{"compound": "ordered Ge₀.₁₂₅Si₀.₈₇₅", "space_group": "I4̄2m", "method": "GFN1-xTB (tight binding)", "theoretical smallest direct gap [eV]": 0.488}
{"compound": "Na2AgRhCl6", "space_group": "Fm-3m", "method": "r2SCAN meta-GGA", "volume [Å³ per atom]": 24.2}
{"compound": "AgVF₆", "space_group": "R3̄", "method": "DFT (PBEsol)", "lowest optical phonon at the zone centre (negative if imaginary) [cm⁻¹]": 79.22}
{"compound": "AgCd₂AlSe₄", "space_group": "Cm", "method": "PET-OMAD-S (machine-learned potential)", "energy of formation [eV per atom]": -0.52}
{"compound": "A7 P", "space_group": "R-3m", "method": "r2SCAN+rVV10", "volume [Å³ per atom]": 15.8, "experiment": "P (Cmce): volume = 19.03 Å³/atom (293 K, diffraction)"}
{"compound": "C₁₀H₈I₂N₂Pt", "space_group": "C2/c", "system": "2 GPa", "method": "optB88-vdW", "remark": "doubtful", "mean electron mass [electron masses]": 2.49}
{"compound": "C40 TiSi2", "space_group": "P6222", "system": "+2% biaxial strain in the (10-10) plane", "method": "r2SCAN+D3(BJ)", "density of states within about 0.2 eV of the Fermi level [states/eV per atom]": 0.376, "energy relative to the unstrained cell [meV/atom]": 13.81, "mean in-plane stress, positive in tension [GPa]": 7.848}
{"compound": "V₄C₂InSn", "space_group": "P6̄m2", "system": "at the lattice parameters of V₄C₂SnGe", "method": "SCAN", "theoretical band gap [eV]": 0.00}
{"compound": "2H-NbS₂", "method": "optB88-vdW", "volume [Å³ per atom]": 19.4}
{"compound": "Ba₂SnIn", "space_group": "Cm", "method": "DFT (PBEsol)", "remark": "doubtful: it relaxed to a cell whose proportions differ from the given one's by over 8%", "theoretical band gap [eV]": 0.00}
{"compound": "CuGeP₂", "space_group": "Fdd2", "method": "BEEF-vdW", "density of states within about 0.4 eV of the Fermi level [states/eV per atom]": 0.455}
{"compound": "Fe₃Co₄Si", "space_group": "I4/mmm", "method": "optB86b-vdW", "net moment [μB per atom]": 1.68}
{"compound": "Au₅In₂", "space_group": "Cccm", "method": "r2SCAN meta-GGA", "energy of formation [eV per atom]": -0.15}
{"compound": "C₂₈H₁₈N₂O₂", "space_group": "P2₁/c", "system": "1.5 GPa", "method": "MN15", "theoretical band gap [eV]": 2.40, "experiment": "C28H18N2O2 (P21/c): optical gap = 1.7 eV (film, UV-vis absorption edge)"}
{"compound": "Mg₇CuO₈", "space_group": "R3̄m", "method": "r2SCAN meta-GGA", "density of states within about 0.4 eV of the Fermi level [states/eV per atom]": 0.162, "spin polarisation near the Fermi level [%]": -99.97, "largest spin moment on one atom [μB]": 0.645}
{"compound": "RhSi", "space_group": "C2/m", "method": "DFT (PBEsol)", "theoretical band gap [eV]": 0.00}